DFT results

Compound	Symmetry	Case	Functional	Remark	Result	lab value
Sc2YLaO6 (110)	Pmn21	film thickness 9.3 Å	HSE	-	avg. NN distance rNN 2.077 angstrom; slab thickness between the outermost nuclei 8.983 angstrom; separation of the closest pair of atoms 1.949 angstrom	-
YPd4Zn8	C2/m	-	r²SCAN	-	a 10.21 angstrom; b lattice parameter 8.681 angstrom; c-axis lattice parameter 5.413 angstrom	-
Al5InP3As3	P3m1	-	WC	-	DOS within ~0.4 eV of EF 0.239 states/eV per atom	-
Al3Ag4	-	(100) slab, film thickness ~11 Å, {211}-oriented with respect to the parent cubic axes	GGA-PBEsol	-	a 2.866 angstrom; b lattice parameter 7.147 angstrom; avg. NN distance rNN 2.690 angstrom; thickness d from the bottommost to the topmost atom 9.719 angstrom	-
Au2Nb (001)	I4/mmm	film thickness 12.1 Å	HISS	doubtful	DOS within ~0.2 eV of EF 0.570 states/eV per atom	-
Pt14CrNb	P-1	-	MACE-MPA-0 (machine-learned potential)	-	formation energy -0.25 eV per atom	-
Hg8Se3STe4	C2	-	Stillinger-Weber (force field)	-	K0 48 GPa	-
ordered Mg1.5Zn1.5La (11-20)	R3m	film thickness 10.0 Å	r²SCAN	-	DOS within ~0.2 eV of EF 0.539 states/eV per atom	-
MgC2	P42/mnm	magnesium-site ruthenium, x_Ru = 25%	r2SCAN+rVV10	doubtful: the moment doesn't fit the electron count, so bands are partly filled on this k-mesh	total magnetic moment per cell 0.800 μB; maximum atom-resolved spin moment 0.801 μB	-
Ga2Mg6N (111)	Fm-3m	film thickness 9.9 Å	HSE	doubtful: it includes the strain energy of another functional's geometry	surface energy γ 0.71 J/m^2	-
AgSe2NbO7	Cmcm	selenium-site gallium, 1/8 substitution	rVV10	-	calculated widest DOS gap near the Fermi level EF 1.396 eV; calculated HOMO-LUMO gap 0.132 eV	undoped AgSe2NbO7 (Cmcm): band gap = 3.12 eV (powder, 295 K, diffuse reflectance)
Mg9Ca2Ba	R-3m	-	r²SCAN	doubtful: it includes the strain energy of another functional's geometry	formation energy -0.10 eV per atom	-
Cu4Mg8Ca	C2/m	neutral copper vacancy, 26-site supercell, all Δμ = 0 relative to the elemental phases	TM	doubtful: it includes the strain energy of another functional's geometry	formation enthalpy 1.08 eV	-
VNbI6	P-31m	neutral hydrogen interstitial, 24-site supercell, all Δμ = 0 relative to the elemental phases	MACE-MPA-0 (machine-learned potential)	doubtful: it includes the strain energy of another functional's geometry	formation enthalpy 2.13 eV	-
CeSeH	P63/mmc	-	GGA-PBEsol	-	DOS within ~0.4 eV of EF 2.194 states/eV per atom; electron spin polarization in an energy window around EF 78.84 %; maximum atom-resolved spin moment 0.797 μB	-
PbMnTeO6	P312	-	HISS	not the ground state	net magnetic moment μ 0.33 μ_B/atom	-
Rb2NaCrF6	Fm-3m	-	GGA-PBEsol	-	maximum atom-resolved spin moment 2.496 μB	-
AlCuEr	P-62m	-	r²SCAN	-	net magnetic moment μ 1.00 μ_B/atom	saturation moment per atom = 2.42 μB (Fe2P type, printed per rare-earth atom)
MnTa (110)	Pm-3m	film thickness 6.4 Å	HISS	-	work function 4.79 eV	-
RhSc2GeSi	C2/m	-	GGA-PBEsol	-	formation energy -1.05 eV per atom	-
Pt6VTi	P4/mmm	platinum-site copper (next to 8 Pt and 4 V), 1/24 substitution	MACE-MPA-0 (machine-learned potential)	-	substitution energy E_sub 0.65 eV	-
RbLiCl2	Cmcm	neutral Cl-on-Li antisite, 48-atom cell	HSE	doubtful	calculated widest DOS gap near the Fermi level EF 3.231 eV	-
ThSi2	P6/mmm	-	r²SCAN	-	DOS within ~0.2 eV of EF 0.451 states/eV per atom; average Fermi velocity 6.699 10⁵ m/s	-
ordered Sn0.3Ge0.3Si0.4	Cm	germanium-site arsenic (next to 1 Ge, 1 Si and 2 Sn), 1/9 substitution	r²SCAN	-	substitution energy E_sub 0.47 eV	-
Sb2SeTe2	P-1	neutral selenium-on-tellurium antisite defect (site 3 of 3), 30-site supercell, all Δμ = 0 relative to the elemental phases	rev-vdW-DF2	doubtful: it includes the strain energy of another functional's geometry	formation enthalpy -0.37 eV	-
alpha-WP2	-	phosphorus-site chlorine (8-fold site), x_Cl = 12.5%	HSE	-	DOS within ~0.4 eV of EF 0.178 states/eV per atom	-
Ni3Co2Mo2Si8	R3m	-	vdW-DF3-opt2	-	DOS within ~0.4 eV of EF 0.453 states/eV per atom	-
BaLaGeSn	Amm2	-	HSE03	-	calculated energy band gap 0.00 eV	-
VTi2Zr2N5 (110)	I4mm	film thickness 6.5 Å	HSE	-	calculated energy band gap 0.00 eV	-
Rh6MnTa	P4/mmm	-	AM05	-	DOS within ~0.4 eV of EF 0.990 states/eV per atom; electron spin polarization in an energy window around EF 23.21 %; maximum atom-resolved spin moment 3.240 μB	-
Zn3Al2Si3N8	Pm	C substituting for N (site 6 of 8), 1 in 16	GGA-PBEsol	-	substitution energy E_sub 1.45 eV	-
Ni4Pd5Co4	I4/m	-	GGA-PBEsol	-	net magnetic moment μ 0.90 μ_B/atom	-